1. TaTi2SnSe8 [P2/m, No. 10], under +1.12% shear between [100] and [010]: PBE+D3(BJ) mean nearest-neighbour distance 2.582 Å, shortest Sn nearest-neighbour distance 2.697 Å, longest Sn–neighbour distance in the first coordination sphere 2.726 Å
2. Ga3ScO6 [R3, No. 146], lattice parameters set to Ga3AlO6 values: GFN1-xTB (tight binding) C44 22.37 GPa, isotropic Poisson ratio (VRH) 0.367, polycrystalline longitudinal sound velocity 5.265 km s⁻¹, polycrystalline shear wave velocity 2.411 km s⁻¹, Debye temperature from elastic wave velocities 371.4 K
3. YSc2N3 [I4/mmm, No. 139]: DFT-r2SCAN (remark: doubtful: two programs disagree under PBEsol) lowest optical phonon frequency at Γ (imaginary shown as negative) 119.9 1/cm
4. TaNb [Cmmm, No. 65]: DFT-PBEsol lowest optical phonon frequency at Γ (imaginary shown as negative) 116.9 1/cm
5. Hf2NbC3 [P-3m1, No. 164]: SevenNet-0 (machine-learned potential) cell volume per atom 12.2 Å^3/atom
6. In6Sn [C2/m, No. 12], biaxially strained by -0.75% in the (001) plane: DFT-PBEsol longest Sn–neighbour distance in the first coordination sphere 3.427 Å, strain component in the direction normal to (001) 0.509 %
7. Ru2PS2Br [P21, No. 4], +2.25% (001) biaxial strain, out-of-plane dimension fixed: DFT (LDA) theoretical energy band gap 0.00 eV
8. MgAl [R-3m, No. 166], uniaxial strain ε = -3% along [1-100]: MEAM (force field) cell volume per atom 19.6 Å^3/atom
9. ScAlN2 [R-3m], +2% uniaxial strain along [11-20]: DFT-HSE06 theoretical minimum direct band gap 3.874 eV
10. ReO3-type tungsten trioxide, biaxially strained by -0.75% in the (001) plane: GW (G₀W₀@PBEsol) theoretical energy band gap 1.10 eV [measured: unstrained WO3 (phase not stated): band gap = 2.7 eV (indirect, approximate)]
11. SnSi3 [P3m1, No. 156]: DFT-PBE G_Hill 44.04 GPa, Hill Young's modulus EH 108.6 GPa, C11 129.3 GPa, C12 40.63 GPa, C13 27.70 GPa, C33 162.0 GPa
12. Sc4InN5 [Immm, No. 71], uniaxial strain ε = +1.2% along [001]: DFT-r2SCAN theoretical energy band gap 0.96 eV
13. Ba2SrSi6N2O12 [P3, No. 143], under an applied pressure of 12 GPa: DFT-PBEsol directionally averaged hole effective mass (harmonic mean) 2.000 m0
14. NaCl-type thallium iodide, biaxially strained by +1% in the (001) plane: PET-OMat-S (machine-learned potential) ΔE vs. the undeformed cell 0.941 meV per atom, avg. in-plane stress (+ = tension) 0.324 GPa
15. TiSO5 [Pnma, No. 62]: PET-OMAD-S (machine-learned potential) cell volume per atom 13.7 Å^3/atom [measured: volume = 12.95 Å³/atom (298 K, diffraction)]
16. ZrS2 (zirconium disulfide), sheet, +1% equibiaxial in-plane strain: HSE06@PBE theoretical minimum direct band gap 2.911 eV